DFT results

Within PET-MAD-S 1.6+D3(BJ) (machine-learned potential), orthorhombic diantimony tritelluride (Pnma, No. 62) is found to have a ΔE_f of -0.11 eV/atom. When Sb2Te3 (rhombohedral, R-3m) is measured, the formation enthalpy is -56.5 kJ/mol, or -0.117 eV/atom (298 K).
Within optB88-vdW, trigonal TiSn4S8Se2 (P3m1, No. 156) (remark: doubtful: it includes the strain energy of another functional's geometry) is found to have a ΔE_f of -0.66 eV/atom.
orthorhombic Sr2ZrPbO6 (Pmm2, No. 25) was studied in r²SCAN (remark: doubtful: it includes the strain energy of another functional's geometry), where its ΔE_f equals -2.72 eV/atom.
TlGaSSe (R3m) was studied in AM05, where its ΔE_f equals -0.42 eV/atom.
tetragonal SrCo2As2 (I4/mmm, No. 139) was studied in GGA-PBE, where its ΔE_f equals -0.61 eV/atom.
Within GGA-PBEsol, Pb2TiSnO6 (Pmm2) (remark: doubtful: it includes the strain energy of another functional's geometry) is found to have a ΔE_f of -2.02 eV/atom.
orthorhombic Rh2CdGe3 (Fmm2, No. 42) was studied in PET-MAD-S 1.6 (machine-learned potential), where its ΔE_f equals -0.19 eV/atom.
Within PET-OMat-S (machine-learned potential), tetragonal Pd4FePt3 (I4/mmm, No. 139) is found to have a ΔE_f of -0.09 eV/atom.
Within r²SCAN, orthorhombic AuBiF4 (Cmmm, No. 65) is found to have a ΔE_f of -1.67 eV/atom.
Within optB88-vdW, B2 MgAg (Pm-3m) is found to have a ΔE_f of -0.27 eV/atom. When MgAg (Pm-3m) is measured, the formation enthalpy is -36.9 kJ/mol, or -0.191 eV per atom (at 273 K, by solution calorimetry).
TaNb7P8 (Fmm2) was studied in GGA-PBEsol, where its ΔE_f equals -1.08 eV/atom.
Within GGA-PBEsol, trigonal SnSi11 (P3m1, No. 156) is found to have a ΔE_f of 0.06 eV/atom.
Within GGA-PBE, cubic Ho3Mn4Ga4 (I-43m, No. 217) is found to have a ΔE_f of -0.24 eV/atom.
orthorhombic TiWSi4 (Amm2, No. 38) was studied in MS2 (remark: doubtful: it includes the strain energy of another functional's geometry), where its ΔE_f equals -0.07 eV/atom.
rhombohedral indium gallium zinc oxide (R3m, No. 160) was studied in LDA, where its ΔE_f equals -2.00 eV/atom.
Within rSCAN, Cs2NaAgF6 (Fm-3m) (remark: doubtful: it includes the strain energy of another functional's geometry) is found to have a ΔE_f of -2.29 eV/atom.
β-GaSe (P63/mmc) was studied in LDA, where its ΔE_f equals -0.57 eV/atom. Experimentally, GaSe (phase not stated) has a formation enthalpy of -38 kcal/mol (298 K).
Within LDA, orthorhombic Ge5S4Se (Immm, No. 71) is found to have a ΔE_f of -0.31 eV/atom.
monoclinic Zr2SiN4 (Pm, No. 6) was studied in SevenNet-l3i5+D3(BJ) (machine-learned potential) (remark: doubtful: it relaxed to a cell whose proportions differ from the given one's by over 8%), where its ΔE_f equals -1.15 eV/atom.
Within GGA-PBEsol, rhombohedral Al6TeO12 (R-3, No. 148) is found to have a ΔE_f of -2.62 eV/atom.
orthorhombic PtCu (Cmmm, No. 65) was studied in PW91, where its ΔE_f equals -0.10 eV/atom.
Within GGA-PBE, tetragonal Pb2TiRuO6 (P4/mmm, No. 123) is found to have a ΔE_f of -1.64 eV/atom.
Within PET-OMat-S (machine-learned potential), monoclinic NiSbSe4 (P2/m, No. 10) (remark: doubtful: it relaxed to a cell whose proportions differ from the given one's by over 8%) is found to have a ΔE_f of -0.16 eV/atom.
hexagonal ScBN2 (P-62m, No. 189) was studied in rev-vdW-DF2, where its ΔE_f equals -0.96 eV/atom.
Within GGA-PBEsol, LuIn2Al (P4/mmm) is found to have a ΔE_f of -0.36 eV/atom.
TiNbN2 (I41/amd) was studied in optB88-vdW, where its ΔE_f equals -1.51 eV/atom.
Within GGA-PBEsol, tetragonal Ga2AlP2As (I-4m2, No. 119) is found to have a ΔE_f of -0.42 eV/atom.
tetragonal SrMgSe2 (P4/mmm, No. 123) was studied in AM05, where its ΔE_f equals -1.47 eV/atom.
rock salt NaCl (Fm-3m, No. 225) was studied in r²SCAN, where its ΔE_f equals -2.09 eV/atom. Experimentally, it has a formation enthalpy of -411 kJ/mol (298 K, thermochemical table).
Cd6PAs3 (R-3m) was studied in GGA-PBE, where its ΔE_f equals 0.08 eV/atom.
Within LAK, CdHgSe2 (R3m) (remark: doubtful: it includes the strain energy of another functional's geometry) is found to have a ΔE_f of -0.43 eV/atom.
cubic Lu4Bi3P (Pm-3m, No. 221) was studied in revTPSS, where its ΔE_f equals -0.88 eV/atom.